Calculated properties

crystal; symmetry; case; expt.; method; remark; result
TiWCu2; Pmm2; -; -; AM05+SOC; doubtful: it includes the strain energy of another functional's geometry; formation energy per atom 0.2 eV per atom
anatase O₂Ti; -; (001) in-plane biaxial strain of -1.5%; -; GFN1-xTB (tight binding); -; "strain energy E_s 3.123 meV per atom; mean biaxial stress (tension positive) -3.266 GPa"
ordered Zr₀.₅Hf₀.₅O₂; #14; -; -; GGA-PBEsol; -; average volume per atom 13 Å^3/atom
FeMn₂Ni₁₂Pt; #47; -; -; GGA-PBEsol; -; "unit cell dimension a 3.516 Å; lattice parameter b 7.068 Å; c 7.082 Å; ρ 10.05 g/cm3; mean nearest-neighbor separation 2.468 Å; shortest Fe nearest-neighbour distance 2.449 Å"
rock-salt NSc; #225; under 20 GPa; -; DFT-LDA; -; density of states within about 0.2 eV of the Fermi energy 0.041 states/eV per atom
Cd₆SSe₃Te₂; #12; -; -; DFT-LDA; -; computed electronic band gap 0.0 eV
CdO; Fm-3m; +1.6% uniaxial strain along [110]; unstrained CdO (Fm-3m): volume 12.95 Å³/atom (diffraction); GGA-PBEsol; -; average volume per atom 13 Å^3/atom
Cd5SeTe4; R3m; +1.6% biaxial strain in the (0001) plane; -; MACE-MPA-0 (machine-learned potential); -; average volume per atom 36 Å^3/atom
PtSSe; -; 2D form, biaxially strained in plane by -1.5%; -; GGA-PBEsol; -; ionization potential 5.9 eV
Cd2ZnSSe2; Cm; +2% biaxial strain in the (100) plane; -; HSE06@PBE; doubtful: the k-mesh, or the interpolation on it, may be too coarse; computed electronic band gap 1.5 eV
AgAu₄; #12; +1% uniaxial strain parallel to [010]; -; PET-OMAD-S (machine-learned potential); -; average volume per atom 17 Å^3/atom
Ge₂Pb₃Sn; #156; -; -; GGA-PBE; -; average volume per atom 35 Å^3/atom